DFT results

| Crystal | Symmetry | System | Functional | Result | measured |
|---|---|---|---|---|---|
| BeSbF5 | #62 | - | r2SCAN+rVV10 | E_f -2.91 eV atom⁻¹ | - |
| CrF3 | #74 | - | r2SCAN+U | highest magnetic moment on any atom 2.39 μ_B; magnetization 0.00 T; energy by which FM order is favored over the best competing order -22 meV per magnetic atom | CrF3 (rhombohedral VF3 type, R-3c): ordered moment = 3 μB (for Cr, neutron diffraction) |
| U3Rh4Ge4 | Immm | - | GGA-PBEsol | net magnetization 0.00 μB per atom | - |
| β-Li3PO4 | - | gap: HSE06, wavelength: 589, thickness: 500 | r2SCAN with independent particles and HSE06's gap, at 589 nm | index of refraction at 589 nm 1.57; Δn at 589 nm 0.003 | refractive index = 1.557 (at 589 nm, middle principal value, optical mineralogy) |
| Y5Ir3 | P63/mcm | - | r2SCAN meta-GGA | E_f -0.78 eV atom⁻¹ | - |
| Li5Mg3MoO8F | #157 | - | r2SCAN meta-GGA | B0 112 GPa | - |
| MnMoN2 | #194 | - | r2SCAN meta-GGA | average volume per atom 10.0 Å3/atom | - |
| FeIrSi | P-62m | - | r2SCAN meta-GGA | E_f -0.43 eV atom⁻¹ | - |
| Cu3CdMn4O12 | Im-3 | - | r2SCAN meta-GGA | mass density 6.41 g cm⁻³; energy above the convex hull of competing phases 23 meV per atom; E_coh 4.55 eV atom⁻¹ | - |
| Ba2Bi3F13 | #1 | - | GGA-PBE | average volume per atom 16.8 Å3/atom | - |
| EuB2OF6 | #1 | - | r2SCAN meta-GGA | mass density 4.51 g cm⁻³; energy above the convex hull of competing phases 37 meV per atom; E_coh 5.59 eV atom⁻¹ | - |
| Ca2Cu2In | #127 | - | GGA-PBE | net magnetization 0.00 μB per atom | - |